First-principles data

A freestanding sheet of MoSe₂ (molybdenum diselenide) (+1% biaxial strain in its plane) was studied in DFT (PBEsol) (remark: without LO-TO splitting), where its highest-frequency Γ mode without LO–TO splitting equals 354 cm^-1.
Within DFT (PBE), PtGe [F-43m] (remark: without LO-TO splitting) is found to have a highest-frequency Γ mode without LO–TO splitting of 221 cm^-1.
Within GFN1-xTB (tight binding), anatase titanium dioxide [I4₁/amd] (+4.5% shear strain between [100] and [001]) (remark: without LO-TO splitting) is found to have a highest-frequency Γ mode without LO–TO splitting of 551 cm^-1. Experiment gives unstrained TiO2 (anatase, I41/amd) a highest zone-centre phonon of 639 cm⁻¹ (powder, Raman).
A freestanding sheet of CdCl₂ (cadmium chloride) was studied in PET-OMat-S (machine-learned potential) (remark: without LO-TO splitting), where its highest-frequency Γ mode without LO–TO splitting equals 217 cm^-1.
Within DFT (PBEsol), AuAgZn2 [Fm-3m] (+1.6% biaxial strain in the (001) plane) (remark: without LO-TO splitting) is found to have a highest-frequency Γ mode without LO–TO splitting of 158 cm^-1.
TaNiSi [F-43m] was studied in DFT (LDA) (remark: without LO-TO splitting), where its highest-frequency Γ mode without LO–TO splitting equals 323 cm^-1.
ordered InSb₀.₅As₀.₅ [P3m1] was studied in PET-MAD-S 1.6 (machine-learned potential) (remark: without LO-TO splitting), where its highest-frequency Γ mode without LO–TO splitting equals 212 cm^-1.
Within MACE-MPA-0 (machine-learned potential), In₂CO [R-3m] (remark: without LO-TO splitting) is found to have a highest-frequency Γ mode without LO–TO splitting of 399 cm^-1.
Within DFT (LDA), SbVC₂ [R3m] (remark: without LO-TO splitting) is found to have a highest-frequency Γ mode without LO–TO splitting of 731 cm^-1.
Within PET-OMAD-S+D3(BJ) (machine-learned potential), γ-GaSe [R3m] (+2.4% biaxial strain in the (0001) plane, other dimensions held) (remark: without LO-TO splitting) is found to have a highest-frequency Γ mode without LO–TO splitting of 296 cm^-1. Measurements on unstrained GaSe (γ, R3m) find a highest zone-centre phonon of 307.4 cm⁻¹ (single crystal, 298 K, A1 mode, Raman scattering).
GaAl₂P₂As [Imm2] (+1.5% shear strain between [001] and [100]) was studied in CHGNet 0.3.0+D3(BJ) (machine-learned potential) (remark: without LO-TO splitting), where its highest-frequency Γ mode without LO–TO splitting equals 354 cm^-1.
Within PET-OMat-S (machine-learned potential), a freestanding sheet of LiBr (lithium bromide) (+0.8% biaxial strain in its plane) (remark: without LO-TO splitting) is found to have a highest-frequency Γ mode without LO–TO splitting of 307 cm^-1.